Q: What does GGA-PBEsol give for the point defect Fe_Ni (next to 5 Co, 4 Ni and 3 Pd) in Co4Pd3Ni3 (Cm) (1/9 substitution)?
A: The substitutional energy is -0.19 eV.

Task: estimate the GGA-PBEsol result for ordered Au2Zn0.5Hg0.5GeS4 (Pm).
Answer: average electron effective mass 0.39 m0

Q: What does r²SCAN give for Ir2CoGa4 (R-3m)?
A: The unit-cell edge length a is 4.186 angstrom and the cell length c is 20.09 angstrom.

Task: estimate the HSE result for the point defect Vac_C⁰ (site 2 of 3) in Ta5Ti3C8 (C2/m) (supercell of 32 atoms).
Answer: DOS within ~0.4 eV of EF 0.242 states/eV per atom

Q: What does MACE-MPA-0 (machine-learned potential) give for NbNi5 (F-43m)?
A: The G_Hill is 105.6 GPa, the Hill-averaged Young's modulus is 275.3 GPa, the C11 is 360.7 GPa, the C12 is 170.3 GPa, the C44 is 113.1 GPa and the Hill-averaged Poisson ratio is 0.304.

Q: What does GGA-PBEsol give for the (100) face of Pd5Au4Ag2 (P-1) (film 14.3 angstroms in thickness)?
A: The surface formation energy is 1.75 J/m2.

Task: estimate the HSE result for the (100) face of CuGa2AsSe2 (Cmc21) (film 11.9 angstroms in thickness).
Answer: calculated energy band gap 1.30 eV

Q: What does DFT-LDA give for Mg4HfZrPb2 (P4/mmm)?
A: The DOS within ~0.4 eV of EF is 0.514 states/eV per atom.

Task: estimate the mTASK result for the point defect Vac_As⁰ in Fr3As (P63/mmc) (supercell of 24 atoms).
Answer: DOS within ~0.4 eV of EF 0.294 states/eV per atom

Q: What does r2SCAN+D3(BJ) give for the (11-20) face of Nb3PdS6 (R-3) (film 5.8 angstroms in thickness)?
A: The DOS within ~0.2 eV of EF is 0.340 states/eV per atom.

Q: What does HSE give for the (010) face of Ag2GeS3 (P21/c) (film 9.7 angstroms in thickness)?
A: The ionisation energy is 6.50 eV.

Q: What does r²SCAN give for Cu4Zn2Ge2SeS3Te4 (Cm)?
A: The formation enthalpy is -0.33 eV/atom.

Task: estimate the HSE result for the (100) surface of InGaPSb (Pmm2) (18.9 Å film).
Answer: ionisation energy 4.80 eV

Q: What does r²SCAN give for La2Rh5B4 (Fmmm)?
A: The volume is 14.3 Å³ per atom.
When La2Rh5B4 (Fmmm) is measured, the volume is 14.17 Å³/atom (diffraction).

Task: estimate the PBEsol+DMFT result for the point defect Mo_Mn in MnAl (Pm-3m) (1/16 substitution).
Answer: max. long-lived d moment (PM state) 2.630 μB and largest instantaneous d-electron local moment 2.993 μB

Task: estimate the SevenNet-l3i5 (machine-learned potential) result for Fe2PtAu (P4/mmm).
Answer: formation enthalpy -0.11 eV/atom